- In2GaAlAs4 (Cm): LAK (remark: doubtful: it includes the strain energy of another functional's geometry) E_f -0.4 eV/atom
- Ta8CuAuGa2 (P4212), 2 + 2 superlattice: r2SCAN meta-GGA E_f -0.1 eV/atom
- TiMnV4Mo2 (Pmmm), 1 + 1 superlattice: r2SCAN meta-GGA E_f 0.0 eV/atom
- In3GaTeSeS2 (Pm), 3 + 3 superlattice: MS0 (remark: doubtful: it includes the strain energy of another functional's geometry) E_f -0.4 eV/atom
- Ag4Pb2Se3S3 (Cm), 2 + 2 superlattice: r2SCAN meta-GGA E_f -0.2 eV/atom
- SrCeN2 (R-3m): r2SCAN meta-GGA E_f -1.4 eV/atom
- PtSn4-type IrSn4: r2SCAN meta-GGA E_f -0.2 eV/atom
- A15 Mo3Si: mBEEF E_f -0.3 eV/atom [measured: formation enthalpy = -125 kJ/mol (give or take 0.016, at 298 K, by combustion calorimetry)]
- Nb2Co3Si (P63/mmc): DFT (PBEsol) E_f -0.5 eV/atom
- SrZrAs2 (P63/mmc): HSE06 hybrid DFT (remark: doubtful: it includes the strain energy of another functional's geometry) E_f -1.3 eV/atom
- SnPbSb2O4ICl (Amm2), 1 + 1 superlattice: WC (remark: doubtful: it includes the strain energy of another functional's geometry) E_f -1.2 eV/atom
- BaMgPH (P3m1): RPA@r²SCAN E_f -1.0 eV/atom
- Sr4GeSi3 (Pmm2): r2SCAN meta-GGA E_f -0.6 eV/atom
- Heusler TaNi2Al: PET-OMat-S (machine-learned potential) E_f -0.5 eV/atom
- SrPtSnSiGe (P4mm), 2 + 2 superlattice: HSE06 hybrid DFT E_f -0.6 eV/atom
- PtPdNiAl (Pmmm): PET-OMat-S (machine-learned potential) E_f -0.6 eV/atom